First-principles data

According to PBEsol, orthorhombic Ag2SO4 in Fddd (-3% biaxial strain in the (100) plane) has a total energy per atom referenced to zero strain of 6.263 meV/atom and a mean in-plane stress (negative in compression) of -2.354 GPa.
According to GLLB-SC, NaBiTi₂O₆ in P4mm (at 8 GPa) (remark: doubtful) has an effective mass of electrons of 0.90 mₑ.
According to MACE-MPA-0 (machine-learned potential), Al₂NP in R3m (uniaxial [11̄00] strain of -3%) has a mean atomic volume of 15.0 Å3/atom.
According to PBE, Mn₃Co₃Pt₂ in P4̄m2 has a ΔEf of -0.06 eV atom⁻¹.
According to PBEsol, ordered Ta₀.₅Nb₀.₅C in P4/mmm (biaxial ε∥ = +1.5%, (110) plane) has an a-axis length of 3.158 Å, a cell length c of 4.509 Å, a crystal density of 11.00 g cm⁻³, a nearest-neighbor distance averaged over all atoms of 2.211 Å, a shortest C–X distance (X in the first shell) of 2.211 Å and a longest center-to-vertex distance in the C coordination polyhedron of 2.255 Å.
At the rVV10 level, ScGe₂SbTe₅ in P3m1 shows a lowest optical-branch frequency at the BZ center (negative for an imaginary mode) of 11.09 cm⁻¹.
According to PBE, RuCoNiAl₆ in P3m1 has a ΔEf of -0.35 eV atom⁻¹.
According to PBE, Sc2Cr9IrPt2 in Cmcm has an a-axis length of 12.49 Å, a b lattice parameter of 7.717 Å and a cell length c of 8.365 Å.
At the PBE level, Hf₂ZrC₃ in Cmmm shows a D(E) averaged from about 0.4 eV below to about 0.4 eV above EF of 0.141 states/eV per atom and an energy difference ΔE with respect to the I4/mmm ordered configuration of 0.281 meV/atom.
According to PBEsol, Ta₂CrN₃ in P6̄2m (at 12 GPa) has a net magnetic moment μ of 0.24 μB/atom.
At the PBEsol level, Ga₄Sn₃Pb in I4̄2m (at 1.5 GPa) shows a relative volume variation of -2.615 %.
At the r2SCAN level, 2H-CuGaO₂ in P6₃/mmc shows a calculated bandgap of 1.29 eV. In experiments on CuGaO2 (delafossite), the optical gap is 3.6 eV (direct absorption edge).
At the PBE level, GaPb2BiO6 in Fm-3m (remark: without LO-TO splitting) shows a highest Γ-point phonon frequency of 653 cm⁻¹.
At the MACE-MPA-0+D3(BJ) (machine-learned potential) level, Hf₂Zr₂S₃Se₅ in P3m1 (biaxial ε∥ = +1%, (0001) plane) shows a total energy per atom referenced to zero strain of 2.016 meV/atom and a mean in-plane stress (negative in compression) of 1.355 GPa.
According to GFN1-xTB (tight binding), Ag has a mean atomic volume of 18.9 Å3/atom. In experiments on it, the volume is 17.06 Å³/atom (diffraction).
According to PBE, CsO₃Cl in R3m (biaxial ε∥ = +1.5%, (112̄0) plane) has a low-frequency dielectric constant of 6.8.
At the PET-OMat-S (machine-learned potential) level, Zn3STe2 in P3m1 shows a mean atomic volume of 26.4 Å3/atom.
At the r2SCAN level, Y2WO6 in Cmce shows a ΔEf of -3.21 eV atom⁻¹. As measured, Y2WO6 (P2/c) has a formation enthalpy of -2929 kJ/mol.
According to WC, wurtzite ZnSe in P63mc has a calculated Eg (direct) of 1.244 eV. When ZnSe (P63mc) is measured, the band gap is 2.8 eV (wurtzite, 0 K, direct).
At the r2SCAN level, AgCu₄Al₅ in C2/m (uniaxial [010] strain of +2.4%) shows a calculated bandgap of 0.00 eV.
According to r2SCAN, ZnCdGeO₃ in P4mm has a calculated bandgap of 0.00 eV.
At the PBE level, Fe3Co2Ni in P4/mmm (+2% uniaxial strain along [001]) shows a maximum atom-resolved spin moment of 2.708 μB.
At the r2SCAN level, a sheet of BN shows an a-axis length of 2.502 Å, a nearest-neighbor distance averaged over all atoms of 1.444 Å and a thickness t measured between outermost atomic centres of 0.000 Å.
At the LDA level, L10 NiPt in P4/mmm shows a mean Fermi velocity ⟨vF⟩ of 2.996 10⁵ m/s and an E − E(CuPt-type) of -52.60 meV/atom.
At the GLLB-SC level, a sheet of ZnBi2Te4 (+3.6% biaxial strain in its plane) shows a calculated bandgap of 1.15 eV.
At the SevenNet-0 (machine-learned potential) level, a nanosheet of TaS₂ (biaxial in-plane strain ε = +2%) shows a lowest optical-branch frequency at the BZ center (negative for an imaginary mode) of 116.8 cm⁻¹.
According to WC, CoNiIn₂ in P4/mmm (biaxial ε∥ = +2%, (100) plane) has a D(E) averaged from about 0.2 eV below to about 0.2 eV above EF of 0.581 states/eV per atom, a mean Fermi velocity ⟨vF⟩ of 4.469 10⁵ m/s, a near-EF spin polarization of 2.40 % and a maximum atom-resolved spin moment of 0.477 μB.
At the MACE-MPA-0 (machine-learned potential) level, In₃Al₃P₅As in Pmm2 shows a modulus of rigidity (Hill average) of 36.70 GPa, a VRH Young's modulus of 95.75 GPa, a ν (Hill average) of 0.305, a HV (empirical estimate) of 5.541 GPa, a longitudinal wave velocity of the polycrystalline aggregate of 5.865 km/s and a polycrystalline transverse sound velocity of 3.109 km/s.
According to PET-OMAD-S (machine-learned potential), NbN in I4₁md (remark: without LO-TO splitting) has a highest Γ-point phonon frequency of 530 cm⁻¹.
According to PET-OMat-S (machine-learned potential), Mg₄SSeTe₂ in P3m1 (remark: without LO-TO splitting) has a highest Γ-point phonon frequency of 350 cm⁻¹.
At the PBEsol level, a nanosheet of ZrVSe₃Te shows a nearest-neighbor distance averaged over all atoms of 2.567 Å, a thickness t measured between outermost atomic centres of 3.534 Å, an a-axis length of 3.534 Å, a b lattice parameter of 6.198 Å and an average V-site bond length (6 nearest neighbors) of 2.554 Å.
At the MACE-MPA-0+D3(BJ) (machine-learned potential) level, In2GaAlS6 in P-6m2 shows a modulus of rigidity (Hill average) of 32.08 GPa, a VRH Young's modulus of 86.17 GPa, an elastic constant C11 of 129.7 GPa, an elastic constant C12 of 90.61 GPa, an elastic constant C13 of 53.32 GPa and an elastic constant C33 of 168.9 GPa.